Simulation summary

PBE gives rock-salt EuO a formation energy of -2.79 eV per atom. Experimentally, it has a formation enthalpy of -607.92 kJ/mol (298 K).
PBEsol predicts that Zn3P2S8 (P-4n2) has a formation energy of -0.48 eV per atom.
PBEsol gives NdIr2 (Fd-3m) a formation energy of -0.67 eV per atom. In experiments on it, the formation enthalpy is -203 kJ/mol (give or take 0.016, by direct synthesis calorimetry).
r2SCAN predicts that K2EuGeSe5 (P21/c) has a formation energy of -1.20 eV per atom.
PBE0 gives α-SrAl2O4 a formation energy of -3.19 eV per atom. Measurements on SrAl2O4 (P21) find a formation enthalpy of -2338.9 kJ/mol (α, 298 K).
rVV10 predicts that wurtz-kesterite Li2ZnSnSe4 has a formation energy of -0.80 eV per atom.
MS2 predicts that B20 ReSi has a formation energy of -0.17 eV per atom. Experimentally, it has a formation enthalpy of -52.7 kJ/mol (298 K).
BLYP predicts that alpha-Cr2O3 has a formation energy of -2.12 eV per atom. When Cr2O3 (R-3c) is measured, the formation enthalpy is -1139.7 kJ/mol, or -2.3624 eV/atom (298 K).
r²SCAN+D3 predicts that ZnB12O14(OH)10 (P21/c) has a formation energy of -2.08 eV per atom.
MS2 predicts that Cr3Si (Pm-3n) has a formation energy of -0.14 eV per atom. In the lab, it shows a formation enthalpy of -30 kcal/mol (298 K).
vdW-DF-cx predicts that Tl3TaS4 (I-43m) has a formation energy of -0.67 eV per atom.
HSE06 gives antimonselite (Sb2Se3) a formation energy of -0.27 eV per atom. In the lab, it shows a formation enthalpy of -0.26678 eV/atom (298.15 K).
RPBE gives K2Sn2S5 (C2/c) a formation energy of -0.72 eV per atom.
PBE predicts that A15 Ti3Au has a formation energy of -0.37 eV per atom.
BEEF-vdW predicts that Tl2Cd2(SO4)3 (P213) has a formation energy of -1.34 eV per atom.
LDA predicts that Heusler Ni2NbSn has a formation energy of -0.25 eV per atom.